{"formula": "L12 LuPd₃", "xc": "r²SCAN+rVV10", "volume [Å³/atom]": 16.5, "lab value": "volume = 16.43 Å³/atom (diffraction)"}
{"formula": "Li₂Bi₂SO₃", "sg": "#44", "xc": "r²SCAN+D3(BJ)", "volume [Å³/atom]": 18.7}